Simulation summary

With r²SCAN, we obtain for lithium orthovanadate (Li3VO4) in I-42m an average volume per atom of 10.5 Å³ per atom. Experiment gives Li3VO4 (Pmn21) a volume of 10.65 Å³/atom (diffraction).